ZnNaP (#194), gallium-for-zinc substitution, substituted fraction x = 1/8 / DFT-PBEsol / ΔE_sub: 0.98 eV
CuBaSi (#198), (001) facet, 13.1-Å-thick slab / DFT-r2SCAN / surface formation energy: 0.77 J/m²
C3NH5Br, ultrathin sheet / HSEsol / electron affinity: 2.57 eV
ordered MoSe0.5S1.5 (#6), ultrathin sheet, 2-layer slab / GW (G0W0@PBEsol) / computed min. direct gap: 2.017 eV
CuRu3Ti4 (#47), hafnium-for-titanium substitution (next to 4 Cu and 4 Ru), substituted fraction x = 1/16 / DFT-HSE06 / mean density of states in a window of roughly ±0.4 eV centred on E_F: 0.421 states/eV per atom
AlPd5Mg2 (#55), (100) facet, 13.5-Å-thick slab / r2SCAN+SOC / mean density of states in a window of roughly ±0.2 eV centred on E_F: 0.305 states/eV per atom
SnNi2Sb (#187) / DFT-PBEsol (remark: without LO-TO splitting) / ω_max(Γ): 274 cm⁻¹
ordered MgSe0.8Te0.2 (#119), (100) facet, 6.4-Å-thick slab / DFT-r2SCAN / ionization potential: 5.61 eV
CdCaBaPAs (#36) / DFT-PBEsol / m_e*: 0.33 m₀
Zn6Ir3Mg2, thin (100)-oriented layer, ≈9-Å-thick layer with the outermost Mg substituted by In, indices in the ordered crystal's lattice basis / DFT-r2SCAN / computed band-gap energy: 0.00 eV
Co9MoTa2 (#123), iron-for-cobalt substitution (site 3 of 4), substituted fraction x = 1/36 / DFT-r2SCAN / ΔE_sub: 0.57 eV
Al2GaY (#123), indium-for-aluminum substitution, substituted fraction x = 1/16 / DFT-r2SCAN / mean density of states in a window of roughly ±0.4 eV centred on E_F: 0.323 states/eV per atom
Al2SrO4 (#40), nitrogen-for-oxygen substitution (site 1 of 3), with 3.12% nitrogen / DFT-r2SCAN (remark: doubtful) / computed widest DOS gap near the Fermi level E_F: 2.483 eV; vs lab value: undoped Al2SrO4 (P21): optical gap = 6.5 eV (onset of fundamental absorption in VUV spectra)
Au5Y3 (#189), (10-10) facet, 6.3-Å-thick slab / r2SCAN+SOC / work function: 3.61 eV
Ir2BiO6 (P-31m), (11-20) surface, 5.3 Å film / DFT-HSE06 (remark: not the ground state) / highest spin magnetic moment among all atomic sites: 0.262 μ_B
Zr2S (P-3m1), Se substituting for S, 1 in 9 / DFT (LDA) (remark: doubtful: it includes the strain energy of another functional's geometry) / ΔE_sub: 1.37 eV